DFT results

Crystal  Space group  Method  Cell volume per atom [Å^3/atom]  lab value
PdSe (palladium selenide)  No. 135  SCAN  20  volume 19.50 Å³/atom (153 K, diffraction)
Tl3VS4  I-43m  vdW-DF-cx  26  volume 26.41 Å³/atom (diffraction)
hexagonal Mn5Si3  P63/mcm  PBEsol  11  volume 12.38 Å³/atom (diffraction)
LiNbO3-type TaLiO₃  -  vdW-DF3-opt2  11  volume 10.56 Å³/atom (diffraction)